* ordered CrP0.5As0.5 (space group #187), at 6 gigapascals: PBEsol DOS near E_F (about ±0.2 eV) 0.761 states/eV per atom, spin polarisation near the Fermi level 16.92 %, largest on-site spin moment 1.825 Bohr magnetons
* hexagonal molybdenum phosphide, (10-10) biaxial strain, ε = -3%: PBEsol DOS near E_F (about ±0.2 eV) 0.416 states/eV per atom, mean carrier speed at the Fermi energy 5.922 10⁵ m/s
* Cu4GeSiSb4 (space group #38): PET-OMAD-S (machine-learned potential) (remark: doubtful: it relaxed to a cell whose proportions differ from the given one's by over 8%; without LO-TO splitting) maximum zone-center phonon frequency (no LO-TO splitting) 336 1/cm
* WMo2TiTe8 (space group #25): r2SCAN+rVV10 DOS near E_F (about ±0.4 eV) 0.343 states/eV per atom
* Al2YLaO6 (space group #121), ε_[100] = -3.6%, uniaxial: PBEsol reciprocal of the direction-averaged inverse hole effective mass 0.952 m_e, strain energy per atom 14.17 meV per atom, axial stress under uniaxial loading (tensile positive) -12.27 GPa
* tin monosulfide (space group #62), ε_[001] = -2%, uniaxial: HSE06@PBE computed band-gap energy 0.8 eV [expt.: unstrained SnS (Pnma): band gap = 1.06 eV (single crystal, 300 K, indirect, XPS and IPES)]
* α-zirconium (space group #194): PBEsol V/N 22 A^3/atom [expt.: volume = 23.28 Å³/atom (diffraction)]
* Sr2ScNbO6 (space group Pmm2): MACE-MPA-0 (machine-learned potential) V/N 14 A^3/atom
* ScCu2 (space group I4/mmm), +0.8% biaxial strain in the (001) plane: PET-MAD-S 1.6 (machine-learned potential) V/N 15 A^3/atom
* SnAl2SrO6 (space group #155): r2SCAN V/N 10 A^3/atom
* fluorite-type cobalt disilicide (space group #225): PBEsol bulk modulus B_0 195 GPa [expt.: CoSi2 (Fm-3m): bulk modulus = 158 GPa (298 K, 660 A film on Si(100), from fitted C11 and C12, Brillouin scattering)]
* Nb3TaC2N2 (space group #25): WC DOS near E_F (about ±0.2 eV) 0.557 states/eV per atom
* Mn4O5 (space group #63): PBEsol (remark: not the ground state) DOS near E_F (about ±0.4 eV) 0.438 states/eV per atom, spin polarisation near the Fermi level 60.41 %, largest on-site spin moment 4.479 Bohr magnetons
* HfSi3O8 (space group #143), in the GeSi3O8 lattice: HSE06@PBE computed minimum direct band gap 6.976 eV
* TiNi (space group Pmma), at 9 GPa: LDA DOS near E_F (about ±0.4 eV) 1.021 states/eV per atom
* IrAl (space group Pm-3m), on the lattice of CoAl: PBEsol mean carrier speed at the Fermi energy 4.856 10⁵ m/s
* 2H-gallium antimonide: r2SCAN V/N 29 A^3/atom
* Pt2Ti2GeSi (space group #31), ε_[010] = -0.5%, uniaxial: PBEsol V/N 15 A^3/atom
* Ta2Hf (space group #227): SevenNet-l3i5 (machine-learned potential) enthalpy of formation 0.1 eV/atom
* ScTlS2 (space group #194), (0001) biaxial strain, ε = +1%: PBEsol lattice parameter a 3.766 Å, lattice parameter c 14.64 Å, theoretical density 5.789 g/cm^3, average distance from each atom to its closest neighbor 2.724 Å, shortest Sc–X distance (X in the first shell) 2.586 Å, longest Sc bond length in the first coordination shell 2.586 Å [expt.: unstrained ScTlS2 (P63/mmc): a = 3.761, c = 14.942 Å (powder)]
* rhombohedral bismuth ferrite, ε_[0001] = -1.6%, uniaxial: PBE (remark: not the ground state) lattice parameter a 5.571 Å, lattice parameter c 13.62 Å, theoretical density 8.511 g/cm^3, average distance from each atom to its closest neighbor 2.057 Å, shortest O–X distance (X in the first shell) 1.980 Å, longest O bond length in the first coordination shell 2.037 Å [expt.: unstrained BiFeO3 (rhombohedral R3c): density = 8.33 g/cm³ (powder, X-ray density, XRD Rietveld); unstrained BiFeO3 (rhombohedrally distorted perovskite, R3c): a = 5.571, c = 13.858 Å (single crystal, hexagonal setting, single-crystal diffraction)]
* Sn2InCuP4 (space group #82), shear strain of +3.6% between the [100] and [001] directions: PBE (remark: doubtful: the gap is so narrow that the bands may be crossed or inverted) computed band-gap energy 0.1 eV
* ditantalum silicide (space group #140): PBE DOS near E_F (about ±0.2 eV) 0.565 states/eV per atom
* potassium hexachlorotantalate(IV) (space group #225): PBE DOS near E_F (about ±0.2 eV) 0.811 states/eV per atom
* Ti2LaKO6 (space group #38): r2SCAN (remark: doubtful: it includes the strain energy of another functional's geometry) enthalpy of formation -3.4 eV/atom
* alpha-LiH2N (space group #82), (110) biaxial strain, ε = -4.5%: PBEsol (remark: without LO-TO splitting) maximum zone-center phonon frequency (no LO-TO splitting) 3409 1/cm [expt.: unstrained LiH2N (tetragonal lithium amide, I-4): highest zone-centre phonon = 3324 cm⁻¹ (powder, Raman microscopy)]
* rock salt rubidium hydride, (001) biaxial strain, ε = +0.75%: PBEsol V/N 26 A^3/atom [expt.: unstrained RbH (Fm-3m): volume = 27.35 Å³/atom (298 K, diffraction)]
* TaLaBa2O6 (space group #123): LDA enthalpy of formation -3.2 eV/atom
* In2PdLi (space group #225): LDA (remark: doubtful: it includes the strain energy of another functional's geometry) enthalpy of formation -0.5 eV/atom
* ordered Ga0.5Al0.5N (space group #156), (0001) biaxial strain, ε = -0.5%: HSE06@PBE computed band-gap energy 4.2 eV
* cubic double perovskite strontium nickel molybdate, (001) in-plane biaxial strain of +2%, no out-of-plane cell relaxation: PBEsol largest on-site spin moment 1.563 Bohr magnetons, strain energy per atom 9.533 meV per atom, ⟨σ_∥⟩ (tension positive) 6.426 GPa [expt.: Sr2NiMoO6 (I4/m): ordered moment = 1.88 μB (for Ni, at 20 K, by neutron diffraction, on a powder)]
* WNbO5 (space group #107), at 1.5 gigapascals: PBEsol ΔV/V_0 -1.068 %